DFT results

Crystal; Space group; expt.; Theory; G_iso [GPa]; Isotropic modulus of elasticity E [GPa]; Isotropic Poisson's ratio; Elastic stiffness coefficient c11 [GPa]; Elastic stiffness coefficient c12 [GPa]; Elastic stiffness coefficient c13 [GPa]
ilmenite FeTiO3; -; -; vdW-DF2; 58.5; 156; 0.333; 272; 134; 96.5
NdB6; Pm-3m; C11 = 469 GPa (single crystal, 200 K, ultrasonic), C12 = 73 GPa (single crystal, 200 K, ultrasonic); HSEsol; 118; 292; 0.240; 502; 30.3; 30.3
TmPO4; I41/amd; Young's modulus = 162 GPa (polycrystal, 98% dense), Poisson's ratio = 0.303 (polycrystal, 98% dense); r2SCAN; 76.1; 198; 0.299; 309; 34.2; 107
YNi2B2C; I4/mmm; C11 = 284 GPa (300 K, time of flight), C12 = 145 GPa (300 K, time of flight), C13 = 125 GPa (single crystal, 300 K, resonant ultrasound spectroscopy); HSEsol; 79.2; 211; 0.330; 315; 146; 166
fluorite-type AuIn2; -; -; r2SCAN+D3; 23.4; 63.6; 0.359; 101; 62.2; 62.2
hcp Sc; P63/mmc; shear modulus = 29.1 GPa (hexagonal), Young's modulus = 74.4 GPa (CRC handbook value), Poisson's ratio = 0.269, C11 = 99.3 GPa (hcp, single crystal, 298 K), C12 = 39.7 GPa (hexagonal, single crystal, 298 K), C13 = 29.4 GPa (α, close-packed hexagonal, single crystal, 300 K); revPBE+D3; 36.0; 89.3; 0.241; 110; 39.1; 27.8
orthorhombic Bi2S3; -; Young's modulus = 41.5 GPa; PBE+D3; 22.5; 57.1; 0.269; 56.9; 26.3; 22.9
Be3Mn4Si3O12S; P-43n; -; RPBE; 44.9; 118; 0.310; 152; 79.1; 79.1
α-quartz-type GaAsO4; -; C11 = 59.32 GPa (single crystal, Brillouin spectroscopy), C12 = 21.1 GPa (single crystal, Brillouin spectroscopy); optB88-vdW; 21.4; 54.1; 0.264; 54.5; 22.6; 25.8
orthorhombic perovskite LaGaO3; -; -; optB86b-vdW; 80.7; 208; 0.288; 251; 103; 104
cattierite (CoS2); -; -; vdW-DF-cx; 85.2; 211; 0.236; 258; 70.4; 70.4
ErVO4; I41/amd; C11 = 256.6 GPa (Brillouin scattering), C12 = 53 GPa (Brillouin scattering), C13 = 79 GPa (Brillouin scattering); B3LYP; 56.1; 148; 0.322; 250; 47.8; 88.5